Calculated properties

Cd2CoVO5 (Cc, #9) / r²SCAN / formation energy: -1.64 eV per atom
GaAsTe (Pmc2_1, #26) / rev-vdW-DF2 / formation energy: -0.20 eV per atom
Zr5Sn3 (P6_3/mcm, #193) / r²SCAN / formation energy: -0.63 eV per atom; vs experiment: formation enthalpy -570 kJ/mol
Fe3Ni4As4 (P-43m, #215) / r²SCAN / formation energy: -0.15 eV per atom
SrAgSb (P6_3/mmc, #194), spin-restricted / r²SCAN / formation energy: -0.88 eV per atom
HfOs2 (Fd-3m, #227) / r²SCAN / formation energy: -0.35 eV per atom
LiBiO2 (Iba2) / r²SCAN / formation energy: -1.60 eV per atom
Mo9O21(PO4) (P1, #1) / r2SCAN+U / formation energy: -1.98 eV per atom
Li2Ba6Cd2S9 (P3m1, #156) / GGA-PBEsol / formation energy: -1.65 eV per atom
Fr2RbMnO4 (P21/m) / r2SCAN+U / formation energy: -1.75 eV per atom
BeZrN2 (P3m1, #156) / r²SCAN / formation energy: -1.37 eV per atom
IrTeBr (P-3m1) / r²SCAN / formation energy: -0.34 eV per atom
V5W5Os6 (P1, #1), spin-restricted / r²SCAN / formation energy: -0.16 eV per atom
half-Heusler MgAgAs / r²SCAN / formation energy: -0.39 eV per atom
Sc2Mg5TiNi2 (P4/mmm, #123) / GGA-PBE / formation energy: -0.18 eV per atom
Cd2SiTe4 (I-42m, #121) / HSEsol / formation energy: -0.34 eV per atom